Crystal; Space group; System; Functional; Formation energy from the elements [eV per atom]; measured
FeAl2Si2; No. 12; -; r²SCAN; -0.06; -
AlCr2TiN4; No. 156; -; r²SCAN; -1.29; -
FePt; Imma; -; r²SCAN; -0.31; FePt (P4/mmm): formation enthalpy -46 kJ/mol (high-temperature direct synthesis calorimetry)
CuPtS2; No. 4; -; r2SCAN+rVV10; -0.35; -
InWO3; No. 107; -; r²SCAN; -1.68; -
TiCoZnSb2; Pm; -; r2SCAN+rVV10; -0.38; -
AgVNO5; No. 65; -; r2SCAN+U+rVV10; -1.06; -
Ag3GaSiO5; P21/c; -; r²SCAN; -1.47; -
Rh2PdSi3; No. 19; -; r²SCAN; -0.65; -
CaRuInGe2; No. 57; -; r²SCAN; -0.32; -
ScTa3N6; No. 26; -; r²SCAN; -1.30; -
YV6S8; No. 1; -; r²SCAN; -1.33; -
MgCo3Zn2; No. 189; -; r²SCAN; 0.10; -
Au2SbO3; No. 2; -; r2SCAN+rVV10; -0.77; -
Ti2CO2; C2/c; -; r2SCAN+rVV10; -2.16; -
Cu2RhO2F; No. 166; -; r²SCAN; -0.91; -
Ta2MoN5; No. 5; -; r²SCAN; -0.87; -
YRhTiO5; No. 55; -; r2SCAN+rVV10; -2.83; -
TlGaSe2; No. 9; -; r2SCAN+rVV10; -0.67; -
NaMgIrH6; No. 216; -; r²SCAN; -0.46; -
TbInSiO5; C2/c; -; r²SCAN; -2.92; -
Ge2SiO6; No. 72; -; HSE; -2.07; -
InTaS4; No. 4; -; r2SCAN+rVV10; -0.62; -
BaMn2O3; No. 43; -; r²SCAN; -2.10; -
NiC; No. 63; -; r2SCAN+rVV10; 0.79; -
MoMn7As6; No. 12; -; r2SCAN+rVV10; -0.41; -
Sr2CoRuO6; No. 12; -; r2SCAN+U; -2.13; -
HfRuB2; No. 62; -; r²SCAN; -0.78; -
YMg3N3; No. 194; -; r²SCAN; -0.92; -
Mn3Se2S; No. 9; -; r2SCAN+rVV10; -0.97; -
rutile SnO2; -; no spin; r²SCAN; -1.87; SnO2 (P42/mnm): formation enthalpy -577.6 kJ/mol (298 K)
GaAl2BN4; No. 131; -; r²SCAN; -1.10; -